Computed values

GW (G₀W₀@LDA) run on InAlSb₂ [P4̄m2, no. 115] finished: theoretical minimum direct energy gap = 0.969 eV
HSE06 run on orthorhombic BaTiO₃, at 10 GPa finished: theoretical minimum direct energy gap = 3.276 eV; vs experimental value: BaTiO3 (tetragonal, P4mm) at ambient pressure: smallest direct gap 3.05 eV (single crystal, 298 K, from k^2 extrapolation, optical absorption edge)
LDA run on HfSnSSe₃ [P3m1, no. 156], +2% biaxial strain in the (0001) plane finished: theoretical minimum direct energy gap = 0.991 eV
PBE0 run on GeTiO₃ [P4mm, no. 99] finished: theoretical minimum direct energy gap = 4.841 eV
PBE run on SnGe₂O₆ [C2/c, no. 15], +1% biaxial strain in the (001) plane finished: theoretical minimum direct energy gap = 2.134 eV
PBE run on HfZr₂SiO₈ [Cmm2, no. 35] finished: theoretical minimum direct energy gap = 2.552 eV
HSE06 run on Li₂HfMoO₆ [R3, no. 146], +0.8% biaxial strain in the (0001) plane finished: theoretical minimum direct energy gap = 4.613 eV
TASK run on HfZrSi₂O₈ [I4̄m2, no. 119], +1.2% uniaxial strain along [100] finished: theoretical minimum direct energy gap = 6.162 eV
PBE run on K₂TaNbO₆ [P4/mmm, no. 123] finished: theoretical minimum direct energy gap = 1.959 eV
HSE06@PBE run on HfO2 [P3121], +3% shear strain between [11-20] and [1-100] finished: theoretical minimum direct energy gap = 6.122 eV; vs experimental value: unstrained HfO2 (monoclinic, P21/c): smallest direct gap 5.61 eV (powder, 300 K, diffuse reflectance)
PBE run on In₂GaAl₃N₆ [Cm, no. 8], +1.5% shear strain between [100] and [010] finished: theoretical minimum direct energy gap = 1.679 eV
PBE0@PBE run on hexagonal GaN, at 6 GPa finished: theoretical minimum direct energy gap = 3.843 eV; vs experimental value: GaN (2H, P63mc) at ambient pressure: band gap 3.39 eV (300 K)
revPBE+D3(BJ) run on SrHgPBr [Pmm2, no. 25] finished: theoretical minimum direct energy gap = 1.053 eV
HSE06@PBE run on cristobalite-type BPO4 [I-4], +0.8% biaxial strain in the (001) plane finished: theoretical minimum direct energy gap = 9.547 eV
HSE06@PBE run on CaF₂ [Fm3̄m, no. 225], +2% uniaxial strain along [001] finished: theoretical minimum direct energy gap = 9.654 eV; vs experimental value: unstrained CaF2 (fluorite, Fm-3m): smallest direct gap 11.7 eV (single crystal, Γ15-Γ1 interband transition, above exciton peak, reflection spectra)
rev-vdW-DF2 run on WMoSe₃Te [P3m1, no. 156], -4.5% uniaxial strain along [1-100] finished: theoretical minimum direct energy gap = 0.828 eV
PBE+D3(BJ) run on CdZn₃SeTe₃ [P3m1, no. 156], at 4.5 GPa finished: theoretical minimum direct energy gap = 0.373 eV
GW (G₀W₀@PBE) run on BN [F-43m], +1% biaxial strain in the (001) plane finished: theoretical minimum direct energy gap = 10.72 eV; vs experimental value: BN (hexagonal (layered), P63/mmc): smallest direct gap 6.42 eV (film, 300 K, photocurrent excitation spectroscopy)
PBE0@PBE run on AgGaSeS [I212121] finished: theoretical minimum direct energy gap = 2.507 eV; vs experimental value: AgGaSeS (alloy, I-42d): band gap 2.33 eV (nanostructure, UV-vis absorption edge extrapolation)
HSE06 run on W₃MoSe₄Te₄ [Pmm2, no. 25] finished: theoretical minimum direct energy gap = 1.341 eV
HSE06@PBE run on MgZnSSe [P3m1, no. 156], -1.5% biaxial strain in the (0001) plane finished: theoretical minimum direct energy gap = 2.616 eV
HSE06 run on LiBaAs [P6̄m2, no. 187] finished: theoretical minimum direct energy gap = 1.226 eV
HSE06@PBE run on Ba2ZrSnO6 [P4/mmm], -0.5% uniaxial strain along [100] finished: theoretical minimum direct energy gap = 4.289 eV; vs experimental value: unstrained BaZr0.5Sn0.5O3 (alloy, Pm-3m): band gap 4.2 eV (UV-vis diffuse reflectance at room temperature)
r²SCAN+rVV10 run on LiInSe₂ [Pna2₁, no. 33], -1% biaxial strain in the (010) plane finished: theoretical minimum direct energy gap = 2.176 eV; vs experimental value: unstrained LiInSe2 (Pna21): band gap 2.85 eV
HSE06 run on Sc₂Ge₂Se₅ [P3̄m1, no. 164] finished: theoretical minimum direct energy gap = 1.182 eV
vdW-DF run on 24R-SiC, +3% biaxial strain in the (0001) plane, other dimensions held finished: theoretical minimum direct energy gap = 3.061 eV; vs experimental value: unstrained SiC (3C, F-43m): smallest direct gap 6.0 eV (298 K)
PBE run on wurtzite MgTe, -2.4% biaxial strain in the (0001) plane finished: theoretical minimum direct energy gap = 2.385 eV; vs experimental value: unstrained MgTe (β, wurtzite, P63mc): band gap 3.49 eV (direct)
HSE06 run on HgZnSSe [P3m1, no. 156], +1.6% biaxial strain in the (0001) plane finished: theoretical minimum direct energy gap = 0.846 eV
GW (G₀W₀@PBE) run on t-ZrO₂, +3% uniaxial strain along [110] finished: theoretical minimum direct energy gap = 5.359 eV; vs experimental value: ZrO2 (tetragonal, P42/nmc): smallest direct gap 5.87 eV (film, nanostructure, 5 nm layers in Al2O3 nanolaminate, Al2O3 absorption subtracted, optical transmission and reflection)
GW (G₀W₀@PBE) run on LaAlH₆ [R3̄m, no. 166], -0.5% biaxial strain in the (0001) plane finished: theoretical minimum direct energy gap = 4.606 eV
LAK run on SrAl₂TiO₆ [I4̄2m, no. 121] finished: theoretical minimum direct energy gap = 2.042 eV
GW (G₀W₀@PBEsol) run on CdSiCS [P3m1, no. 156], -1.5% uniaxial strain along [0001], other dimensions held finished: theoretical minimum direct energy gap = 2.086 eV